formula, space group, system, functional, remark, result, experiment
Pt₇Mo, No. 187, -, MS-B86bl, -, volume per atom 15 A^3/atom, -
WGa₃Sc₃O₁₂, No. 146, -, OFR2, -, harmonic mean of the directional hole effective masses 2.771 m₀, -
Ru4IrNi, P3m1, -, PET-OMat-S (machine-learned potential), -, bulk modulus B0 281 GPa, -
UNI, No. 129, -, rev-vdW-DF2, -, a 3.885 Å; c 9.309 Å; theoretical density 8.957 g/cm3; avg. NN distance rNN 2.623 Å, "a = 3.99, c = 9.206 Å (PbFCl type)"
V₃TaO₈, No. 148, -, TM, -, volume per atom 10 A^3/atom, -
C₃₂H₂₂Br₂O₂, No. 2, at 2 GPa, HISS, doubtful, effective mass of electrons 2.65 m₀, -
HgNiPtTi, No. 119, -, SevenNet-0 (machine-learned potential), doubtful: it relaxed to a cell whose proportions differ from the given one's by over 8%, formation enthalpy -0.4 eV/atom, -
In2TeSe, P3m1, -, r2SCAN+rVV10, -, harmonic mean of the directional hole effective masses 0.158 m₀, -
Pt₃Mn₂, No. 139, -, MACE-MPA-0 (machine-learned potential), not the ground state, stiffness matrix element C44 91.93 GPa; Hill-averaged Poisson ratio 0.333; longitudinal acoustic velocity (polycrystalline average) 4.231 km s⁻¹; vt (polycrystal) 2.116 km s⁻¹; θD^el 285.6 K, -
Ga₄Co₆OsMn, No. 139, -, BEEF-vdW, -, net magnetization 0.2 μ_B/atom, -
PbTi₂NaO₆, No. 15, -, MACE-MPA-0 (machine-learned potential), -, arithmetic mean of the Voigt and Reuss shear moduli 20.84 GPa; Hill-averaged Young's modulus 56.05 GPa; Hill-averaged Poisson ratio 0.344; longitudinal acoustic velocity (polycrystalline average) 4.427 km s⁻¹; vt (polycrystal) 2.156 km s⁻¹; θD^el 288.5 K, -
brookite titanium(IV) oxide, -, -, GGA-PBEsol, -, volume per atom 11 A^3/atom, volume = 10.72 Å³/atom (diffraction)
Bi₄Cu₂Ba, No. 65, -, r2SCAN+D3(BJ), -, DOS within ~0.2 eV of EF 0.449 states/eV per atom, -
PtCeSi, No. 109, at 3 GPa, r²SCAN, -, volume change -2.236 %, -
CrB-type tantalum monoboride, -, +0.5% biaxial strain in the (001) plane, r²SCAN, -, volume per atom 11 A^3/atom, unstrained TaB (Cmcm): volume = 11.21 Å³/atom (diffraction)
Bi₃Tl₄Sb, No. 139, -, GGA-PBEsol, -, lowest zone-center optical phonon frequency (negative if imaginary) -41.19 cm^-1, -